GaIn$_2$N$_3$ (space group P-3m1), at a pressure of 10 GPa by PBEsol (remark: without LO-TO splitting) → highest Γ-point phonon frequency 600 1/cm
ordered In$_{0.2}$Al$_{0.8}$P$_{0.8}$Sb$_{0.2}$ (space group R3m), -3% [11-20] uniaxial strain by HSE06 → calculated band gap 0.5 eV
CdPd (space group Pnma) by SG4 → atomic volume 17 Å³/atom; vs measured: CdPd (P4/mmm): volume 16.64 Å³/atom (diffraction)
ordered In$_{0.5}$GaAl$_{0.5}$O$_3$ (space group P1) by HSE06 → calculated band gap 4.2 eV